{"compound": "Cd1 Hg1 Si2 Te8 Tl4", "space_group": "P-42m", "method": "SOGGA11-X", "strong-absorption onset (α = 10 μm⁻¹) [eV]": 3.019, "reflectivity at 589 nm [%]": 26.60, "refractive index at 589 nm": 3.130, "refractive index at 193 nm": 1.890, "193 nm extinction coefficient": 2.372}
{"compound": "Pt3Pd2Cu", "space_group": "P-3m1", "method": "PET-OMat-S (machine-learned potential)", "K0 [GPa]": 203}
{"compound": "Ba1 Nb1 P2", "space_group": "R-3m", "method": "rev-vdW-DF2", "volume per atom [Å³/atom]": 23}
{"compound": "C1 Lu2 N2 O2", "space_group": "P6_3/mmc", "method": "DFT-PBEsol", "remark": "doubtful: the cell is unstable against strain in DFT", "K0 [GPa]": 138}
{"compound": "antiperovskite Lu3AlC", "method": "OFR2", "D(E) averaged from about 0.2 eV below to about 0.2 eV above EF [states/eV per atom]": 0.159}
{"compound": "Ir1 Pb2", "space_group": "Fm-3m", "method": "RPA@r²SCAN", "enthalpy of formation [eV/atom]": 0.1}
{"compound": "Pt1 Se6 Sn1 V1", "space_group": "Cm", "system": "spin-unpolarized", "method": "rVV10", "cell parameter a [Å]": 20.25, "cell length b [Å]": 3.739, "unit-cell edge length c [Å]": 5.614, "ρ_calc [g cm⁻³]": 6.558, "mean nearest-neighbour (NN) spacing [Å]": 2.542}
{"compound": "Rb2UF6 (rubidium hexafluorouranate(IV))", "space_group": "P-62m", "measured": "Rb2UF6 (Cmcm): volume 17.70 Å³/atom (diffraction)", "method": "hybrid DFT (HSE06)", "volume per atom [Å³/atom]": 17}